Calculated properties

Measurements on undoped AgGaS2 (I-42d) find a band gap of 2.7 eV (77 K, photoluminescence excitation). DFT-HSE06 predicts that an Y dopant on an Ag site (Y(Ag)) in tetragonal silver gallium disulfide (on 1 of 16 sublattice sites) (remark: doubtful: a hybrid seldom loses a moment, so this one has probably kept a false state from its start) has a theoretical widest band gap in the vicinity of the Fermi level of 1.986 eV, a total magnetic moment per cell of 0.000 μ_B and a largest atomic spin magnetic moment of 0.000 μ_B.

vdW-DF3-opt1 predicts that a S dopant on a Cl site (S(Cl)) (4-fold site) in Rb2AgBiCl6 (rubidium silver bismuth chloride) (I4/m, No. 87) (on 1 of 18 sublattice sites) has a theoretical widest band gap in the vicinity of the Fermi level of 1.697 eV and a theoretical highest occupied to lowest unoccupied eigenvalue gap of 0.000 eV.

CAM-B3LYP gives a Nb dopant on a Sb site (Nb(Sb)) (6-fold site) in Sb4Te3 (R-3m, No. 166) (on 1 of 28 sublattice sites) (remark: doubtful) a theoretical widest band gap in the vicinity of the Fermi level of 1.673 eV, a theoretical highest occupied to lowest unoccupied eigenvalue gap of 1.673 eV and a total magnetic moment per cell of 4 μ_B.

r²SCAN+D3(BJ)+SOC predicts that Rb substituting for Cs in Cs2PdH2 (I4/mmm) (1 in 10) has a theoretical widest band gap in the vicinity of the Fermi level of 1.563 eV and a theoretical highest occupied to lowest unoccupied eigenvalue gap of 1.563 eV.

DSH predicts that a Hg dopant on an In site (Hg(In)) in InTaO4 (indium orthotantalate) (Pnc2, No. 30) (on 1 of 4 sublattice sites) has a theoretical widest band gap in the vicinity of the Fermi level of 2.745 eV, a theoretical highest occupied to lowest unoccupied eigenvalue gap of 2.599 eV, a total magnetic moment per cell of 1 μ_B and a largest atomic spin magnetic moment of 0.278 μ_B.

DFT-HSE06 predicts that a Ta dopant on a Ti site (Ta(Ti)) (site 2 of 3) in ordered Hf0.25Ti0.75O2 (Cm, No. 8) (on 1 of 9 sublattice sites) has a theoretical widest band gap in the vicinity of the Fermi level of 3.778 eV and a theoretical highest occupied to lowest unoccupied eigenvalue gap of 0.000 eV.

DFT-HSE06 gives Ge2Si (P1, No. 1) a theoretical widest band gap in the vicinity of the Fermi level of 0.813 eV and a theoretical highest occupied to lowest unoccupied eigenvalue gap of 0.813 eV.

DFT-HSE06 gives LaNaO8S2 (P-1, No. 2) a theoretical widest band gap in the vicinity of the Fermi level of 7.448 eV and a theoretical highest occupied to lowest unoccupied eigenvalue gap of 7.448 eV.

DFT-HSE06 predicts that GaPSe3Te (P1, No. 1) has a theoretical widest band gap in the vicinity of the Fermi level of 1.806 eV and a theoretical highest occupied to lowest unoccupied eigenvalue gap of 1.806 eV.

Experimentally, undoped ZnTiO3 (R-3) has a band gap of 3.06 eV. r²SCAN+rVV10+SOC gives Pt substituting for Zn in LiNbO3-type ZnTiO3 (R3c) (1 in 8) a theoretical widest band gap in the vicinity of the Fermi level of 1.343 eV and a theoretical highest occupied to lowest unoccupied eigenvalue gap of 1.343 eV.

DFT-HSE06 predicts that Be4CdZn3Te8 (P3m1) has a theoretical widest band gap in the vicinity of the Fermi level of 2.149 eV and a theoretical highest occupied to lowest unoccupied eigenvalue gap of 2.149 eV.

DD-r²SCANH predicts that a neutral missing O atom (v(O)) (site 1 of 4) in B2Ga2O7Sr (Cmcm, No. 63) (calculated in a cell of 48 atoms) has a theoretical widest band gap in the vicinity of the Fermi level of 6.845 eV and a theoretical highest occupied to lowest unoccupied eigenvalue gap of 6.845 eV.

DFT-PBEsol gives Ag5InF8 (I-4) (remark: doubtful) a theoretical widest band gap in the vicinity of the Fermi level of 0.244 eV.

In experiments on undoped K7NbAs4 (Pmn21), the band gap is 1.8 eV. MS1 gives a neutral K vacancy (3-fold site) in K7NbAs4 (Pmn21) (24-atom cell) a theoretical widest band gap in the vicinity of the Fermi level of 1.310 eV and a theoretical highest occupied to lowest unoccupied eigenvalue gap of 0.166 eV.

DFT-r2SCAN gives Mg2Se3Te3Zn4 (Cm, No. 8) a theoretical widest band gap in the vicinity of the Fermi level of 1.786 eV and a theoretical highest occupied to lowest unoccupied eigenvalue gap of 1.786 eV.

DFT-PBEsol predicts that MgZn2S2Te (Imm2) has a theoretical widest band gap in the vicinity of the Fermi level of 1.034 eV and a theoretical highest occupied to lowest unoccupied eigenvalue gap of 1.034 eV.